Rb2TlGe2Cl7 (C2/m) was studied in r²SCAN+rVV10, where its energy above hull equals 58 meV/atom, its cohesive energy equals 3.23 eV/atom, its density equals 3.56 g/cm³ and its formation energy with spin-orbit coupling equals -1.431 eV/atom. trigonal Mg1 O2 Zn1 (#156) was studied in hybrid DFT (HSE06), where its theoretical least direct gap equals 3.59 eV and its theoretical band gap with spin-orbit coupling equals 3.58 eV. When Mg0.5Zn0.5O (alloy) is measured, the band gap is 4.5 eV (film, metastable solid solution). When Mg1 O2 Zn1 (alloy, P63mc) is measured, the band gap is 4.5 eV (film). monoclinic Hf1 Nb1 Te4 (#12) was studied in r²SCAN+rVV10, where its nearest neighbours (Nb–Te) equals 2.82 Å and its nearest neighbours (Hf–Te) equals 2.86 Å. Within DFT (r2SCAN), tetragonal La1 Pd1 Si3 (#107) is found to have a mean Bader basin volume (La) of 20.8 Å³, a mean Bader basin volume (Pd) of 20.5 Å³ and a mean Bader basin volume (Si) of 16.9 Å³.